Computed values

Calculations on ilmenite MgSnO<sub>3</sub> with PBE yield a ΔE<sub>f</sub> of -2.1 eV/atom.
Calculations on cubic FeO (Fm-3m, #225) (+2.4% biaxial strain in the (111) plane) with MACE-MPA-0 (machine-learned potential) yield a strain-induced change in total energy of 10.90 meV/atom and a half-trace of the in-plane stress tensor (compression negative) of 6.866 GPa.
Calculations on CsYCd8 (C2/m) with PBE yield a mean density of states in a window of roughly ±0.2 eV centred on E<sub>F</sub> of 0.479 states/eV per atom.
Calculations on rhombohedral AuAgI<sub>2</sub> (R3m, #160) with PBEsol yield a unit-cell edge length a of 4.542 angstrom, a c lattice constant of 22.09 angstrom, a crystal density of 7.050 g/cm³ and a mean nearest-neighbour distance of 2.769 angstrom.
Calculations on CeO2 (I41/amd) with PBEsol yield a volume per atom of 18 Å3/atom. As measured, CeO2 (Fm-3m) has a volume of 13.18 Å³/atom (298 K, diffraction).
Calculations on Sn4C3Ge (P3m1) (+2% uniaxial strain along [1-100], other dimensions held) with LDA yield a mean density of states in a window of roughly ±0.2 eV centred on E<sub>F</sub> of 0.217 states/eV per atom.
With r2SCAN, we obtain for rhombohedral Ru<sub>4</sub>GeSi<sub>3</sub> (R3, #146) (+1.2% uniaxial strain along [0001]) a strain-induced change in total energy of 1.946 meV/atom and an axial stress under uniaxial loading (tensile positive) of 3.954 GPa.
With HSE06@PBE, we obtain for rhombohedral Li<sub>2</sub>TaNbO<sub>6</sub> (R3, #146) (+1.5% uniaxial strain along [1-100]) a computed E<sub>gap</sub> of 5.4 eV.